{"formula": "SbBiTe3", "sg": "C2/m", "xc": "rev-vdW-DF2", "ΔEf [eV atom⁻¹]": -0.15}
{"formula": "Pd5Co3", "sg": "P4/mmm, #123", "xc": "r²SCAN", "V/N [A^3/atom]": 13.6}
{"formula": "Ni5Co3", "sg": "I-4m2, #119", "xc": "PBEsol", "V/N [A^3/atom]": 10.4}
{"formula": "β-NaFeO2-type ZnGeN2", "case": "ε_[100] = +1.5%, uniaxial", "xc": "mBJ", "electron band mass [m_e]": 0.25}
{"formula": "Ti2Al2O7", "sg": "C2/c, #15", "case": "ε_[001] = +1.5%, uniaxial", "xc": "r²SCAN", "directionally averaged hole effective mass (harmonic mean) [m_e]": 2.362, "strain energy [meV atom⁻¹]": 0.799, "longitudinal stress in uniaxial tension (+) or compression (−) [GPa]": 1.615}
{"formula": "NbTi4N4", "sg": "I4/m, #87", "xc": "r²SCAN", "cell length a [Å]": 6.707, "unit-cell parameter c [Å]": 4.265, "calculated density [g/cm³]": 5.893, "average nearest-neighbor distance [Å]": 2.076}
{"formula": "FeLuSi", "sg": "Pnma, #62", "xc": "WC", "computed VBM–CBM gap [eV]": 0.00}
{"formula": "Y2Mo2O7", "sg": "Fd-3m", "case": "at 5 GPa", "xc": "r²SCAN", "V/N [A^3/atom]": 12.0, "observed": "Y2Mo2O7 (Fd-3m) at ambient pressure: volume 12.17 Å³/atom (diffraction)"}
{"formula": "V2CO", "sg": "P6_3/mmc, #194", "xc": "MS-B86bl", "density of states within about 0.2 eV of the Fermi energy [states/eV per atom]": 0.539}
{"formula": "MgSr3O", "sg": "Pm-3m, #221", "xc": "r²SCAN", "cell length a [Å]": 5.311, "calculated density [g/cm³]": 3.360, "average nearest-neighbor distance [Å]": 2.876}
{"formula": "Pb2LaTaO6", "sg": "C2/m", "xc": "HSE06", "ΔEf [eV atom⁻¹]": -2.38}
{"formula": "Al4GaSb2As3", "sg": "I-4m2, #119", "xc": "PBEsol+D3(BJ)", "ΔEf [eV atom⁻¹]": -0.23}